Simulation summary

* rhombohedral RbCoF₆ (R3̄m, no. 166), lattice fixed to that of RbIrF₆: r2SCAN meta-GGA (remark: doubtful: two programs disagree under PBEsol) largest local spin magnetic moment μ_spin 1.462 Bohr magnetons
* YCrF6 (R-3), -3% biaxial strain in the (0001) plane: r2SCAN+rVV10 largest local spin magnetic moment μ_spin 2.547 Bohr magnetons, total energy per atom referenced to zero strain -8.852 meV per atom, average in-plane normal stress (+ tensile, − compressive) 0.969 GPa
* monoclinic SrRuO₄F (C2/m, no. 12), lattice fixed to that of CaRuO₄F: HSE06 hybrid DFT largest local spin magnetic moment μ_spin 0.435 Bohr magnetons
* rhombohedral NiF₃ (R3̄c, no. 167): r2SCAN meta-GGA largest local spin magnetic moment μ_spin 0.959 Bohr magnetons
* cubic BaSrCrTaO₆ (F4̄3m, no. 216), at 6 gigapascals: r2SCAN meta-GGA (remark: not the ground state) largest local spin magnetic moment μ_spin 2.488 Bohr magnetons
* triclinic NiC₂N₂S₂ (P1̄, no. 2): MS1 largest local spin magnetic moment μ_spin 1.529 Bohr magnetons; vs expt.: NiC2N2S2 (C2/m): ordered moment 1.75 μB (for Ni, at 1.5 K, by neutron diffraction, on a powder)
* tetragonal VTl₂F₄ (I4/mmm, no. 139), (001) biaxial strain, ε = +1.6%: r2SCAN meta-GGA largest local spin magnetic moment μ_spin 2.380 Bohr magnetons, total energy per atom referenced to zero strain 2.584 meV per atom, average in-plane normal stress (+ tensile, − compressive) 1.581 GPa
* monoclinic MoTlOCl₄ (C2, no. 5), (100) in-plane biaxial strain of +1.5%, no out-of-plane cell relaxation: r2SCAN meta-GGA largest local spin magnetic moment μ_spin 0.467 Bohr magnetons
* CuAgMnSiTe4 (I-4), on the lattice of CuAgHgSiTe4: DFT-LDA largest local spin magnetic moment μ_spin 4.072 Bohr magnetons
* rhombohedral FrOsF₆ (R3̄m, no. 166): DFT-LDA largest local spin magnetic moment μ_spin 2.118 Bohr magnetons
* hexagonal MoVTe₄ (P6̄m2, no. 187): optB86b-vdW largest local spin magnetic moment μ_spin 0.867 Bohr magnetons
* alpha-oxygen (O), at 1.5 gigapascals: rev-vdW-DF2 largest local spin magnetic moment μ_spin 0.813 Bohr magnetons
* Mg3NiO4 (Pm-3m): r2SCAN+rVV10 largest local spin magnetic moment μ_spin 1.570 Bohr magnetons
* rhombohedral NaIrF₆ (R3̄, no. 148), [11̄00] axis strained uniaxially by +1.5%: r2SCAN meta-GGA (remark: doubtful: the cells may be in different spin or electronic states, so their differences needn't come from the stated change) largest local spin magnetic moment μ_spin 1.065 Bohr magnetons, total energy per atom referenced to zero strain -10.73 meV per atom
* In2CrN3 (C2/m): HSE06 hybrid DFT largest local spin magnetic moment μ_spin 2.817 Bohr magnetons
* NaFeI4 (I-4): PBEsol+SOC largest local spin magnetic moment μ_spin 3.465 Bohr magnetons, magnitude of the largest atomic orbital magnetic moment 0.131 Bohr magnetons
* rhombohedral NiY₂SiO₆ (R3̄, no. 148): SCAN largest local spin magnetic moment μ_spin 1.674 Bohr magnetons
* DyWO4 (Cmmm): r2SCAN meta-GGA largest local spin magnetic moment μ_spin 4.840 Bohr magnetons
* HfVTi2S8 (P3m1): r2SCAN meta-GGA largest local spin magnetic moment μ_spin 1.223 Bohr magnetons
* BaSr2NiSi2O8 (P-3m1): PBEsol+U largest local spin magnetic moment μ_spin 1.833 Bohr magnetons
* trigonal PbRuTeO₆ (P312, no. 149), (0001) biaxial strain, ε = +2%: SOGGA largest local spin magnetic moment μ_spin 1.392 Bohr magnetons, total energy per atom referenced to zero strain 8.776 meV per atom, average in-plane normal stress (+ tensile, − compressive) 5.127 GPa
* trigonal Eu₃Mg₂Cu₂P₄ (P3̄m1, no. 164): HSE12s largest local spin magnetic moment μ_spin 6.986 Bohr magnetons
* rhombohedral MnHfO₃ (R3̄, no. 148): mBEEF largest local spin magnetic moment μ_spin 4.557 Bohr magnetons
* monoclinic NiPSe₃ (C2/m, no. 12), (001) biaxial strain, ε = +2.4%: HSE12s (remark: not the ground state) largest local spin magnetic moment μ_spin 1.650 Bohr magnetons